Task: estimate the rev-vdW-DF2 result for trigonal Bi₂SbTe₃ in P-3m1.
Answer: enthalpy of formation -0.18 eV/atom

Task: estimate the r2SCAN meta-GGA result for tetragonal TiFeCoSi in P4₂22 (remark: doubtful: it includes the strain energy of another functional's geometry).
Answer: enthalpy of formation -0.41 eV/atom

Task: estimate the PET-OMat-S+D3(BJ) (machine-learned potential) result for monoclinic Ba₄PbSeI₂ in P2/m.
Answer: enthalpy of formation -1.51 eV/atom

Q: What does r2SCAN+rVV10 give for tetragonal Sr₂ScNbO₆ in I4/m (remark: doubtful: it includes the strain energy of another functional's geometry)?
A: The enthalpy of formation is -3.46 eV/atom.

Q: What does r2SCAN meta-GGA give for orthorhombic LiTaS₃ in Pnma (remark: doubtful: it includes the strain energy of another functional's geometry)?
A: The enthalpy of formation is -1.09 eV/atom.

Q: What does MACE-MPA-0+D3(BJ) (machine-learned potential) give for rhombohedral Pb₂Cd₂S₃Se in R3m?
A: The enthalpy of formation is -0.61 eV/atom.

Task: estimate the r2SCAN meta-GGA result for tetragonal Co₂MnGa in P4/mmm (ordered, space group P4/mmm, 67% unlike pairs).
Answer: enthalpy of formation -0.22 eV/atom
Experimentally, Co2MnGa (Fm-3m) has a formation enthalpy of -120 kJ/mol (powder, 298 K, high-temperature direct synthesis calorimetry).

Task: estimate the DFT-LDA result for tetragonal strontium orthoplumbate (Sr₂PbO₄) in I4/mmm (remark: doubtful: it includes the strain energy of another functional's geometry).
Answer: enthalpy of formation -2.27 eV/atom
As measured, Sr2PbO4 (Pbam) has a formation enthalpy of -1565 kJ/mol (powder, 298.15 K, isoperibol solution calorimetry in 6M HCl).

Task: estimate the r2SCAN+rVV10+SOC result for monoclinic Cd₃ZnSe₃Te in Pm (remark: doubtful: it includes the strain energy of another functional's geometry).
Answer: enthalpy of formation -0.68 eV/atom

Q: What does SCAN give for rhombohedral KBe₂BO₃Cl₂ in R32 (remark: doubtful: it includes the strain energy of another functional's geometry)?
A: The enthalpy of formation is -2.61 eV/atom.

Q: What does PET-OMat-S (machine-learned potential) give for CaRhPdGe2 in I-4m2?
A: The enthalpy of formation is -0.72 eV/atom.

Q: What does GGA-PBEsol give for monoclinic MnCoLiAu₆ in Cm?
A: The enthalpy of formation is -0.03 eV/atom.

Task: estimate the HSE06 hybrid DFT result for Rh4CoAl5 in P4/mmm.
Answer: enthalpy of formation -1.21 eV/atom

Task: estimate the GGA-PBEsol result for orthorhombic HfZr₂SiO₈ in Pmmn.
Answer: enthalpy of formation -3.20 eV/atom

Q: What does RPA@r2SCAN give for YGe in P63/mmc (started as NiAs type)?
A: The enthalpy of formation is -0.66 eV/atom.

Q: What does r2SCAN meta-GGA give for CoRu2Sb in Fm-3m?
A: The enthalpy of formation is 0.05 eV/atom.

Q: What does DFT-LDA give for monoclinic AgGaSe₂O₈ in C2/m (remark: doubtful: it includes the strain energy of another functional's geometry)?
A: The enthalpy of formation is -0.67 eV/atom.

Q: What does r2SCAN meta-GGA give for trigonal NiAg₂CuAl₄ in P3m1?
A: The enthalpy of formation is -0.18 eV/atom.

Task: estimate the HSE06 hybrid DFT result for orthorhombic BaSeI in Immm.
Answer: enthalpy of formation -1.84 eV/atom

Task: estimate the GGA-PBEsol result for orthorhombic Sc₃CoAg₂ in Cmmm.
Answer: enthalpy of formation -0.30 eV/atom

Task: estimate the HSE06 hybrid DFT result for tetragonal dizirconium silicide (Zr₂Si) in I4/mmm (remark: doubtful: it includes the strain energy of another functional's geometry).
Answer: enthalpy of formation -0.75 eV/atom
Measurements on Zr2Si (CuAl2 type, I4/mcm) find a formation enthalpy of -50 kcal/mol (298 K).

Task: estimate the DFT-LDA result for orthorhombic CaAg₅AlGa in Cmcm (remark: doubtful: it includes the strain energy of another functional's geometry).
Answer: enthalpy of formation -0.14 eV/atom

Q: What does HSE06 hybrid DFT give for tetragonal YSc₂InP in P4/mmm (remark: doubtful: it includes the strain energy of another functional's geometry)?
A: The enthalpy of formation is -0.87 eV/atom.

Task: estimate the r2SCAN-L result for rhombohedral platinum carbide (PtC) in R-3m (remark: doubtful: it includes the strain energy of another functional's geometry).
Answer: enthalpy of formation 1.08 eV/atom

Q: What does r2SCAN meta-GGA give for Ca3Au2AgIn3 in P-62m?
A: The enthalpy of formation is -0.66 eV/atom.

Task: estimate the r2SCAN meta-GGA result for PdCo3Au3In5 in P3m1.
Answer: enthalpy of formation -0.01 eV/atom

Task: estimate the GGA-PBEsol result for monoclinic Hf₃ZrO₂ in C2/m.
Answer: enthalpy of formation -1.84 eV/atom

Task: estimate the HSE06 hybrid DFT result for monoclinic Mg₂Pd₂TeSeO₁₂ in C2.
Answer: enthalpy of formation -1.09 eV/atom

Task: estimate the PET-MAD-S 1.6+D3(BJ) (machine-learned potential) result for orthorhombic Sr₂ZnPBi in Cmc2₁.
Answer: enthalpy of formation -0.99 eV/atom

Q: What does GGA-PBEsol give for monoclinic Ta₂Pd₄Hg₃ in C2/m?
A: The enthalpy of formation is -0.10 eV/atom.

Q: What does rev-vdW-DF2 give for trigonal Hf₃Sn₂Se₇Te₃ in P3m1?
A: The enthalpy of formation is -0.80 eV/atom.

Q: What does r2SCAN meta-GGA give for monoclinic AgCu₂AsSO₃ in Cm?
A: The enthalpy of formation is -0.65 eV/atom.